DFT results

crystal  symmetry  case  method  volume [Å³ per atom]  measured
Cr$_2$MoO$_9$  Cmmm  at p = 5 GPa  MACE-MPA-0 (machine-learned potential)  13.7  -
ordered Sn$_{0.5}$Ge$_{0.5}$Te  R$\bar{3}$m  uniaxial strain ε = +1% along [11$\bar{2}$0]  PET-OMat-S (machine-learned potential)  30.0  -
Ta$_3$Ru$_2$  P4/mmm  at p = 4.5 GPa  SevenNet-l3i5 (machine-learned potential)  16.2  -
M'-type yttrium orthotantalate  -  starting from a monoclinic Pc cell  GGA-PBEsol  12.1  volume = 12.21 Å³/atom (diffraction)
cubic zinc monosulfide  -  -  MS2  19.6  volume = 19.84 Å³/atom (diffraction)
PbGe$_2$SiO$_8$  C2  uniaxial strain ε = +1% along [100]  SevenNet-l3i5 (machine-learned potential)  16.6  -
ordered Ta$_{0.5}$Nb$_{0.5}$WC$_2$  P2/m  under biaxial strain of +1% in the (100) plane  PET-OMat-S (machine-learned potential)  11.0  -
HfZr4C2N3  R-3m  +2.4% uniaxial strain along [0001]  PET-OMat-S (machine-learned potential)  12.6  -
ordered Ge$_{0.125}$Si$_{0.875}$  R3m  under biaxial strain of -2% in the (0001) plane  GFN1-xTB (tight binding)  21.6  -
rock-salt caesium bromide  -  -  DFT-LDA  43.5  -
Al3P2As  P3m1  +1.6% biaxial strain in the (0001) plane  revPBE+D3(BJ)  21.0  -
TaPtTe$_4$  P2/m  -  PBE+D3(BJ)  26.0  -
CoPd$_3$Cu$_2$Sn$_6$  P$\bar{3}$m1  -  r2SCAN meta-GGA  19.0  -
ordered CaZr$_{0.5}$Ti$_{0.5}$O$_3$  P4/mmm  -  GGA-PBEsol  12.6  -
Cu3Sn4O12  Im-3  -  GGA-PBEsol  11.6  -
ditantalum pentoxide  I4/mmm  -  GGA-PBE  19.3  Ta2O5 (Pmmm): volume = 12.73 Å³/atom (diffraction)